[PET-OMAD-S (machine-learned potential)] CuAl3 (space group #123): volume = 14.6 Å³/atom
[vdW-DF-cx] BaSe3 (space group P-421m), +2.25% biaxial strain in the (001) plane: volume = 28.1 Å³/atom; vs observed: unstrained BaSe3 (P-421m): volume = 28.15 Å³/atom (diffraction)
[PBE] V2TaNbO8 (space group Immm), +1.6% uniaxial strain along [001]: volume = 11.3 Å³/atom
[PET-MAD-S 1.6 (machine-learned potential)] cadmium(II) oxide (space group #216): volume = 16.2 Å³/atom; vs observed: CdO (Fm-3m): volume = 12.94 Å³/atom (diffraction)
[PBEsol] ScTaNi2Ga2 (space group #26): volume = 14.5 Å³/atom
[TPSS] CdSnMgO3 (space group #25), under 12 GPa: volume = 12.2 Å³/atom
[PBE] gamma-trisilicon tetranitride: volume = 8.4 Å³/atom; vs observed: Si3N4 (P63/m): volume = 10.40 Å³/atom (295 K, diffraction)
[PBE] cubic BaTiO3 (space group Pm-3m): volume = 13.0 Å³/atom; vs observed: volume = 13.14 Å³/atom (298 K, diffraction)
[optB88-vdW] zirconium monosilicide (space group #65): volume = 18.6 Å³/atom; vs observed: ZrSi (Cmcm): volume = 17.49 Å³/atom (diffraction)
[GFN1-xTB (tight binding)] Ga3AlO6 (space group R3): volume = 10.3 Å³/atom
[SevenNet-l3i5 (machine-learned potential)] Ca2ZrSnO6 (space group #123): volume = 13.9 Å³/atom
[PBEsol] MnAs (space group P63/mmc), started as wurtzite (remark: not the ground state): volume = 18.8 Å³/atom; vs observed: MnAs (Pnma): volume = 16.73 Å³/atom (diffraction)
[PBEsol] Ag5CuSn2 (space group #11), under uniaxial strain of +1.2% in the [001] direction: volume = 17.5 Å³/atom
[LDA] siegenite (CoNi2S4), ε_biax = -2% in the (100) plane: volume = 13.5 Å³/atom
[vdW-DF2] WVO4 (space group #65), (001)-layered antiferromagnetic order: volume = 11.4 Å³/atom
[PBE] Li3PS2Se2 (space group #42), under uniaxial strain of -4.5% in the [001] direction: volume = 21.3 Å³/atom